DFT results

Q: What does DFT-PBEsol give for ordered Sn<sub>0.1</sub>Ge<sub>0.3</sub>Si<sub>0.6</sub> (space group R3m, no. 160) (+2.4% biaxial strain parallel to (0001), zero out-of-plane strain)?
A: The lowest optical-branch frequency at the BZ center (negative for an imaginary mode) is 48.17 cm⁻¹.

Q: What does DFT (r2SCAN) give for Ge<sub>2</sub>Lu<sub>2</sub>O<sub>7</sub> (space group C2/m, no. 12)?
A: The m<sub>e</sub>* is 0.41 mₑ.

Task: estimate the hybrid DFT (HSE06) result for P<sub>2</sub>ScY<sub>2</sub>Zr (space group Immm, no. 71) (biaxially strained by -1.6% in the (001) plane).
Answer: lowest optical-branch frequency at the BZ center (negative for an imaginary mode) 121.3 cm⁻¹

Task: estimate the EAM (force field) result for AgAl<sub>6</sub> (space group C2/m, no. 12).
Answer: bulk modulus B 88 GPa

Q: What does MACE-MPA-0 (machine-learned potential) give for Rh2O3(II)-type Ga<sub>2</sub>O<sub>3</sub> (under uniaxial strain of -1% in the [001] direction) (remark: without LO-TO splitting)?
A: The highest phonon wavenumber at q = 0 (without LO–TO splitting) is 692 cm⁻¹.
As measured, unstrained Ga2O3 (monoclinic beta, C2/m) has a highest zone-centre phonon of 766.7 cm⁻¹ (single crystal, 300 K, Raman scattering).

Q: What does hybrid DFT (HSE06) give for 1T-PdSe<sub>2</sub> (at 5 GPa)?
A: The electronic density of states near the Fermi level (within about 0.2 eV) is 0.306 states/eV per atom.

Q: What does BEEF-vdW give for AlZn<sub>2</sub>Zr (space group Amm2, no. 38)?
A: The ΔE<sub>f</sub> is -0.17 eV per atom.

Task: estimate the DFT (r2SCAN) result for Sr2PbO4-type Cd<sub>2</sub>O<sub>4</sub>Sn (biaxially strained by +1.2% in the (100) plane) (remark: without LO-TO splitting).
Answer: highest phonon wavenumber at q = 0 (without LO–TO splitting) 608 cm⁻¹

Q: What does PET-MAD-S 1.6 (machine-learned potential) give for AlMo<sub>6</sub>Si (space group Pm-3, no. 200)?
A: The mean atomic volume is 14.9 Å3/atom.

Q: What does PET-OMat-S (machine-learned potential) give for V6InSb (space group Pm-3) (remark: without LO-TO splitting)?
A: The highest phonon wavenumber at q = 0 (without LO–TO splitting) is 247 cm⁻¹.

Task: estimate the PET-OMat-S (machine-learned potential) result for In6P3Sb2As (space group C2/m).
Answer: ΔE<sub>f</sub> 0.02 eV per atom

Task: estimate the SevenNet-l3i5 (machine-learned potential) result for ordered Ba<sub>0.5</sub>Sr<sub>0.5</sub>HfO<sub>3</sub> (space group R3, no. 146).
Answer: bulk modulus B 109 GPa

Q: What does DFT (LDA) give for Ba<sub>2</sub>CdO<sub>3</sub> (space group Immm, no. 71)?
A: The calculated direct gap E<sub>g</sub>,dir is 1.706 eV.

Q: What does DFT (LDA) give for AlCu<sub>2</sub>Ga<sub>2</sub> (space group P-3m1, no. 164)?
A: The electronic density of states near the Fermi level (within about 0.2 eV) is 0.350 states/eV per atom.

Task: estimate the DFT (r2SCAN) result for Ga<sub>4</sub>In<sub>2</sub>PSb<sub>5</sub> (space group P3m1, no. 156).
Answer: ΔE<sub>f</sub> -0.20 eV per atom

Q: What does PET-OMat-S (machine-learned potential) give for Ag<sub>2</sub>Cu<sub>3</sub>Zn (space group P4/mmm, no. 123)?
A: The mean atomic volume is 14.2 Å3/atom.